Calculated properties

1. orthorhombic Ba$_2$O$_4$Si (Pnma, No. 62): r2SCAN+rVV10 atomic volume 15.8 Å3/atom [experiment: volume = 15.84 Å³/atom (diffraction)]
2. Sc$_2$RhGa intermetallic (P4/mmm, No. 123): DFT-r2SCAN formation energy from the elements -0.85 eV atom⁻¹
3. Sb2OSe2 (C2/m), (100) surface: r2SCAN+rVV10 specific surface energy 0.22 J m-2
4. ilmenite-type GeMgO$_3$: r2SCANh (remark: without LO-TO splitting) highest-frequency Γ mode without LO–TO splitting 730 cm⁻¹ [experiment: highest zone-centre phonon = 722 cm⁻¹ (powder, Raman and infrared spectroscopy)]
5. CaBi$_2$O$_4$ (calcium bismuth oxide) (C2/m, No. 12): DFT-HSE06 calculated smallest direct gap 3.18 eV, calculated band gap in the presence of spin-orbit coupling 2.81 eV
6. K$_5$AuI$_4$ (potassium gold iodide) (I4/mmm, No. 139): DFT-HSE06 calculated smallest direct gap 3.65 eV
7. ScMnSi (scandium manganese silicide) (P-62m, No. 189): r2SCAN+rVV10 ρ 4.34 g/cm3, energy relative to competing phases 8 meV atom⁻¹, crystal binding energy relative to isolated atoms 4.85 eV atom⁻¹, total DOS at the Fermi energy 0.56 per eV per atom [experiment: density = 4.44 g/cm³ (Fe2P type, X-ray density, X-ray diffraction)]
8. GaAlSb$_2$ (gallium aluminum antimonide) (P-4m2, No. 115), temperature: 300, mass of: Al, mass: 69.7: Boltzmann equation in r2SCAN+rVV10, with Al's mass set to 69.7 r2SCAN Boltzmann-transport lattice thermal conductivity κ$_{lat}$ at 300 K, averaged over x, y and z, with the mass of one element artificially changed 37.30 W/mK, r2SCAN Boltzmann-transport lattice thermal conductivity κ$_l$ along the best-conducting direction at 300 K after mass substitution on one element 37.52 W/mK, lowest directional κ$_L$ at 300 K (r2SCAN, phonon BTE, mass of one element altered) 36.86 W/mK, ratio of maximum to minimum directional lattice thermal conductivity at 300 K from the Boltzmann transport equation with r2SCAN and an altered atomic mass for one element 1.02, mean phonon thermal conductivity of the isotopically pure crystal at 300 K from the Boltzmann transport equation in r2SCAN, with the mass of one element altered 37.99 W/mK, mean relative phonon linewidth at 300 K (BTE, r2SCAN, one element's mass changed) 0.50 %
9. La$_3$ZnRhS$_7$ (lanthanum zinc rhodium sulfide) (P6$_3$, No. 173): DFT-r2SCAN calculated band gap E$_g$ 1.28 eV
10. Ca$_2$Bi$_2$Se$_5$ (calcium bismuth selenide) (P-3m1, No. 164): vdW-DF-cx formation energy from the elements -1.13 eV atom⁻¹
11. Gd$_2$Cl$_3$ (gadolinium chloride) (C2/m, No. 12): DFT-HSE06 calculated smallest direct gap 1.19 eV [experiment: band gap = 0.85 eV (from slope of log resistivity vs 1/T, resistivity versus temperature)]
12. wurtzite GaN, temperature: 300: DFT-HSE06 κ$_L$ along c at 300 K (HSE06, phonon BTE) 231.75 W/mK [experiment: thermal conductivity = 2 W/(cm K), or 200 W/(m K) (single crystal, 1e+18 carriers per cm³, along c, 298 K, n-type, laser flash)]
13. Sr$_5$Bi$_3$O$_{12}$ (strontium bismuth oxide) (P-1, No. 2): DFT-r2SCAN plasma energy (minimum over polarisation directions) 0.32 eV, principal plasma energy ratio ħω_p,mid/ħω_p,max 0.55, solar-weighted absorptance of a planar surface 83 %, visible light transmittance of a film 10 nm thick 75 %, plasmonic quality factor −ε$_1$/ε$_2$ at 633 nm 0.00, spectral reflectance at 633 nm 17 %
14. InAlO$_3$ (indium aluminum oxide) (P6$_3$/mmc, No. 194): AMSET without the carriers' screening of phonons (r2SCAN's bands fitted to HSE06's, with spin-orbit coupling) fraction of electron scattering due to polar phonons in the pure crystal at 900 K 99 %, thermoelectric power factor (PF) anisotropy ratio, best/worst axis, with electron doping optimised for the best axis (AMSET, T = 900 K) 1.0, n-type PF_max at 900 K (AMSET, best axis) 2.8 μW/(cm K²), σ (AMSET, n$_e$ = 10¹⁹ cm⁻³, T = 900 K) 25 S/cm, electron mobility at n = 10¹⁹ cm⁻³ and 900 K (AMSET) 16 cm² V⁻¹ s⁻¹
15. La$_3$InTe$_6$ (lanthanum indium telluride) (P2$_1$/m, No. 11): DFT-r2SCAN ion-clamped dielectric constant (r²SCAN) 11.15
16. AsInS$_4$ (I-4, No. 82): DFT-HSE06 N$_v$*K* (electrons, HSE06) 1, HSE06 electron effective mass along the lightest direction 0.65 m_0, HSE06 electron effective mass along the heaviest direction 0.97 m_0, HSE06 minimum direct CB1–CB2 splitting near the CBM 1.2 eV, assured N$_v$*K* for electrons (HSE06) 1, assured HSE06 electron DOS effective mass 0.82 m_0
17. Cu$_2$Se$_4$SiSr (I222, No. 23): DFT-r2SCAN net spin moment 0.00 μB/atom
18. Ag$_2$BInS$_4$ (I-4, No. 82): DFT-r2SCAN formation energy from the elements -0.45 eV atom⁻¹
19. PbSc$_2$Se$_4$ (lead scandium selenide) (Pnma, No. 62): r2SCAN+rVV10, without spin-orbit coupling, over all directions CBM effective mass 0.80 m_0
20. Li2B2S5 (Cmcm): DFT-HSE06 calculated smallest direct gap 3.53 eV
21. K2PbBe2F8 (R-3m): r2SCAN+rVV10 ρ 4.49 g/cm3, energy relative to competing phases -13 meV atom⁻¹, crystal binding energy relative to isolated atoms 4.78 eV atom⁻¹ [experiment: density = 4.29 g/cm³ (palmierite type, X-ray diffraction)]
22. Ta6W5Ru (Immm): r2SCAN+rVV10 K$_0$ 269 GPa
23. Zr$_3$GaN (zirconium gallium nitride) (Cmcm, No. 63): phonons alone in r2SCAN, at 300 K r2SCAN electron mean free path at 300 K, including any spin-orbit correction 4.7 nm, phonon-limited electrical resistivity at 300 K 33.33 micro-ohm cm
24. C49 HfSi$_2$ (Cmcm, No. 63): DFT-r2SCAN twice the first moment of the Eliashberg function α²F(ω) in r2SCAN 229 meV², logarithmically averaged phonon energy ħω_log 23.9 meV
25. ZnAs (Pbca), (100) surface: r2SCAN+rVV10 specific surface energy 0.74 J m-2
26. B$_2$O$_6$Sr$_3$ (R-3c, No. 167): Boltzmann equation in r2SCAN relative coherence contribution to the lattice thermal conductivity at 300 K (BTE, r2SCAN) 37.29 %, anisotropy factor κ$_{lat}$(max)/κ$_{lat}$(min) at T = 300 K from the BTE with the r2SCAN meta-GGA 1.03, lattice contribution to the thermal conductivity along the least conducting axis at 300 K, calculated by solving the BTE with the r²SCAN functional 1.27 W/mK, mean fractional phonon linewidth ⟨Γ/ω⟩ at T = 300 K from r²SCAN 4.5 %, lattice thermal conductivity (κ$_{xx}$ + κ$_{yy}$ + κ$_{zz}$)/3 at 300 K (r2SCAN, BTE) 1.29 W/mK
27. Li$_2$P$_2$S$_6$ (P2$_1$/c, No. 14): r2SCAN+rVV10 formation energy from the elements -0.68 eV atom⁻¹
28. CuCdAlS$_3$ (copper cadmium aluminum sulfide) (Cm, No. 8): r2SCAN+rVV10 calculated band gap E$_g$ 1.10 eV
29. S$_2$Sb$_2$Te (C2/m, No. 12): r2SCAN+rVV10 net spin moment 0.00 μB/atom
30. Ga$_2$S$_3$TeZn (P2/m, No. 10): r2SCAN+rVV10 K$_0$ 40 GPa
31. Sr2Hf3O8 (C2/m): Meep, on r2SCAN with the gap of HSE06 metalens zone efficiency at 365 nm 57 %
32. Y3SbO7 (Cmcm): DFT-r2SCAN K$_0$ 170 GPa